Simulation summary

With DFT (LDA), we obtain for a (11-20) film of BaSi2 (about 10 Å thick, with La for the outermost Ba) a WF of 4.08 eV.
With DFT-PBEsol, we obtain for the ordered Cs0.5Rb0.5Cl(10-10) surface [P-3m1] (8.0 Å thin film) an ionisation energy of 6.27 eV.
Calculations on the AsGaIn2N2(010) surface [Imm2] (5.6 Å thin film) with DFT (LDA) yield a WF of 4.61 eV.
With DFT-PBEsol, we obtain for In substituting for Ag in AgAl3 [C2/m] (1 in 9) (remark: doubtful) an electronic DOS in a window of about ±0.4 eV centered on the Fermi energy of 0.330 states/eV per atom.
Calculations on Cr2MoS6 [C2/m] with PBE+D3(BJ) yield an E_f of -0.73 eV per atom.
With PBE+D3(BJ), we obtain for a two-dimensional structure of BiSbTe3 [P21/m] (layer number N = 1) a mean nearest-neighbor separation of 3.019 Å, a vertical distance between the top and bottom atoms of 7.498 Å, a lattice parameter along the a axis of 4.282 Å and a b-axis lattice constant of 7.429 Å.
Calculations on the B1 AlN(110) surface (12.9 Å thin film) with PBE0@PBE yield a conduction band minimum below the vacuum level of 2.83 eV. When AlN (wurtzite, P63mc) is measured, the electron affinity is 1.9 eV (298 K).
With PBE+D3(BJ), we obtain for a two-dimensional structure of 2H-S2V [P63/mmc] (4-layer) a cleavage energy of 0.58 J m⁻².
Calculations on O4SnZn3 [Cm] with DFT-r2SCAN yield an E_f of -1.48 eV per atom.
Calculations on the (11-20) surface of Cu4Al3 [R-3m] (6.7 Å film) with DFT-r2SCAN yield an electronic DOS in a window of about ±0.2 eV centered on the Fermi energy of 0.313 states/eV per atom.
With DFT-r2SCAN, we obtain for a neutral Ni vacancy (site 2 of 2) in KNiPS4 [P42/mnm] (28-atom cell) a net spin magnetic moment per cell of 2.001 μ_B and a largest local spin magnetic moment μ_spin of 0.505 μ_B.
Calculations on the neutral point defect H_i in Bi2O7Ru2 [I41/amd] (vs. pure elements, 44 atoms/cell) with DFT-PBE (remark: doubtful: it includes the strain energy of another functional's geometry) yield an energy of formation of 0.59 eV.
With AM05, we obtain for the point defect As_S in KS2Y [R-3m] (with 25% arsenic) a calculated widest band gap in the vicinity of the Fermi level of 0.457 eV and a calculated electronic gap between occupied and empty levels of 0.000 eV. In experiments on KS2Y (R-3m), the optical gap is 4.01 eV (at room temperature, from photoluminescence excitation spectra, on an Eu-doped single crystal).
Calculations on a neutral W vacancy in WAl5 [P6322] (36-atom cell, Al-rich) with revPBE (remark: doubtful: it includes the strain energy of another functional's geometry) yield an energy of formation of 1.71 eV.
Calculations on the NiPd5(10-10) surface [P-3m1] (4.8 Å thin film) with DFT-PBE yield a mean nearest-neighbor separation of 2.577 Å, a separation of the film's two opposite outermost atomic planes of 3.716 Å and a separation of the closest pair of atoms of 2.391 Å.
With DFT-PBEsol, we obtain for ordered Sn0.5Ge0.5Te [Cm] a calculated electronic gap between occupied and empty levels of 0.220 eV.
With optB86b-vdW, we obtain for a sheet of β-GaSe [P63/mmc] (2 layers) an ionisation energy of 5.61 eV. Experiment gives GaSe (phase not stated) an ionisation energy of 5.4 eV.
Calculations on C3Hf2V [Immm] with optB88-vdW (remark: doubtful: it includes the strain energy of another functional's geometry) yield an E_f of -0.84 eV per atom.
Calculations on CaCuO2 [P4/mmm] with WC yield an electronic DOS in a window of about ±0.4 eV centered on the Fermi energy of 0.202 states/eV per atom.
With LAK, we obtain for As3GaIn2 [Cc] an electron band mass of 0.05 m0.
Calculations on Al2InN6Sc2Y [P1] with DFT-r2SCAN yield an E_f of -1.47 eV per atom.
Calculations on a (101) slab of InRbTe2 (roughly 8 Å in thickness, outermost Rb sites occupied by K) with HSEsol yield a calculated energy gap of 2.09 eV.
With DFT-PBE, we obtain for La3ZnO4 [P-43m] (remark: doubtful: the cell and its end members may not have kept one structure) a mixing enthalpy with respect to F-43m ZnO and F-43m LaO of -91.15 meV atom⁻¹.
Calculations on the point defect In_Pb in galena (PbS) [Fm-3m] (on 1 of 16 sublattice sites) with DFT (LDA) (remark: doubtful) yield a net spin magnetic moment per cell of 0.403 μ_B and a largest local spin magnetic moment μ_spin of 0.067 μ_B.
Calculations on the ordered Ge0.5Si0.5O2(001) surface [P21/c] (9.4 Å thin film) with DFT-PBEsol yield a conduction band minimum below the vacuum level of 4.59 eV.
With DFT-PBEsol, we obtain for the (10-10) surface plane of greenockite (CdS) (3.6 Å thin film) an ionisation energy of 5.74 eV. In the lab, CdS (P63mc) shows an ionisation energy of 7.21 eV.
Calculations on a two-dimensional structure of Cd2Cl6Mg [P-31m] (2-layer) with PBEsol+D3(BJ) yield a conduction band minimum below the vacuum level of 4.02 eV.
With DFT-PBEsol, we obtain for HfO5W [Pmc21] a cell volume per atom of 16.8 Å^3/atom.
With DFT-r2SCAN, we obtain for NiSe2 [Pa-3] an electronic DOS in a window of about ±0.4 eV centered on the Fermi energy of 0.588 states/eV per atom.
With PET-OMat-S+D3(BJ) (machine-learned potential), we obtain for the point defect Zn_Ga (site 1 of 2) in ordered In0.5Ga0.5Se [P3m1] (on 1 of 8 sublattice sites) a ΔE_sub of 0.43 eV.
With MACE-MPA-0 (machine-learned potential), we obtain for FOTi [R-3m] a cell volume per atom of 10.1 Å^3/atom.
With DFT (LDA), we obtain for the neutral point defect V_Mg (next to 8 Li, 2 Mg and 4 Si) in Li2MgSi [P-43m] (32-atom supercell) a calculated electronic gap between occupied and empty levels of 0.000 eV.